First-principles data

Within HSE06, CeVO4 (space group P2/c) is found to have a calculated Eg (direct) of 1.38 eV. Experimentally, CeVO4 (I41/amd) has a band gap of 1.8 eV (powder, diffuse reflectance).
Sr2Ca2NiMnNb2O12 (space group Cc) was studied in r2SCAN, where its maximum on-site magnetic moment equals 2.46 μB, its net magnetization equals 0.00 T and its energy of the lowest non-ferromagnetic order relative to the ferromagnetic state equals -2 meV per magnetic atom.
NaFe5O8 (space group P-3c1) was studied in r2SCAN+U, where its D_calc equals 4.64 g cm⁻³ and its energy relative to competing phases equals 32 meV/atom.
MgAl2O4 (space group Pc) was studied in r2SCAN, where its total magnetic moment per atom equals 0.00 Bohr magnetons per atom.
La2NiO5 (space group P21/c) was studied in r2SCAN+U (remark: the magnetic order is undecided), where its maximum on-site magnetic moment equals 0.46 μB, its net magnetization equals 0.00 T, its modulus of the electron spin polarization P(EF) equals 95 % and its energy of the lowest non-ferromagnetic order relative to the ferromagnetic state equals 2 meV per magnetic atom.
Li6Ir2O7 (space group C2/m) was studied in HSE06, where its calculated Eg (direct) equals 2.28 eV.
a Mn2FeGe(110) slab (space group I-4m2) was studied in r2SCAN, where its E_vac − EF equals 4.13 eV.
LiGeTe2 (space group P2/m) was studied in r2SCAN+rVV10, where its D_calc equals 4.95 g cm⁻³, its energy relative to competing phases equals 9 meV/atom, its cohesive energy equals 3.15 eV atom⁻¹ and its total DOS at the Fermi energy equals 0.05 per eV per atom. In the lab, LiGeTe2 (triclinic) shows a density of 4.9 g/cm³ (X-ray density).
Within HSE06, B2S2O9 (space group C2) is found to have a calculated bandgap energy of 9.10 eV.
Mn3GaN (space group Pm-3m) was studied in r2SCAN, where its maximum on-site magnetic moment equals 3.15 μB, its net magnetization equals 0.64 T, its modulus of the electron spin polarization P(EF) equals 14 % and its energy of the lowest non-ferromagnetic order relative to the ferromagnetic state equals -108 meV per magnetic atom. Experiment gives Mn3GaN (Pm-3m) an ordered moment of 2.34 μB (cubic, for Mn, 4.2 K).
low-temperature tetragonal Pr2NiO4 was studied in r2SCAN+U (remark: 4f moments left out), where its maximum on-site magnetic moment equals 1.61 μB, its net magnetization equals 0.00 T and its energy of the lowest non-ferromagnetic order relative to the ferromagnetic state equals -121 meV per magnetic atom.
Ti5Co8Rh2In5 (space group R-3m) was studied in r2SCAN, where its bulk modulus K equals 152 GPa.